Simulation summary

1. chromium germanide CrGe2 (P6222): DFT-PBEsol (remark: doubtful: the gap is so narrow that the bands may be inverted) hole effective mass (harmonic mean over directions) 1.129 m_0
2. chalcopyrite cadmium germanium diarsenide (I-42d), -1.5% uniaxial strain along [110]: GAM (remark: without LO-TO splitting) top zone-centre optical mode 236 cm-1 [lab value: CdGeAs2 (I-42d): highest zone-centre phonon 274 cm⁻¹ (at room temperature, by Raman scattering, on a slice of an ingot)]
3. CaGeIn4O8 (R3m): SevenNet-0 (machine-learned potential) softest optical mode frequency at q = 0 (negative if unstable) 76.95 cm-1
4. iridium tin selenide IrSnSe4 (C2/m): r²SCAN+D3(BJ) (remark: without LO-TO splitting) top zone-centre optical mode 219 cm-1
5. barium lanthanum cobalt oxide BaLaCoO4 (I4mm): DFT-r2SCAN softest optical mode frequency at q = 0 (negative if unstable) 96.83 cm-1
6. magnesium mercury telluride MgHgTe2 (Cm): DFT-PBEsol (remark: doubtful) average high-frequency dielectric constant 9.233, orientationally averaged refractive index in the long-wavelength limit 3.038
7. SbRhF6 (R-3): PET-OMat-S (machine-learned potential) softest optical mode frequency at q = 0 (negative if unstable) 76.04 cm-1
8. yttrium indium aluminum nitride Y2In2AlN5 (R-3m): HISS cell volume per atom 12.2 Å³ per atom
9. In4As3Sb (Amm2): DFT-r2SCAN (remark: metallic, and in good metals electrons carry most of the heat; the lattice part leaves out scattering by electrons, so may be too high) softest optical mode frequency at q = 0 (negative if unstable) 36.55 cm-1, Tr(κL)/3 at 300 K 13.50 W/mK, average lattice thermal conductivity of the isotopically pure crystal at 300 K 13.54 W/mK
10. magnesium gallium silicide Mg2GaSi (Amm2), -2.25% uniaxial strain along [100]: r²SCAN+SOC cell volume per atom 18.9 Å³ per atom
11. GeSi7 (I-42m), +1% biaxial strain in the (001) plane: DFT-HSE06 calculated Eg 0.98 eV
12. HfMnPt2 (I4/mmm): SevenNet-l3i5 (machine-learned potential) bulk modulus B 145 GPa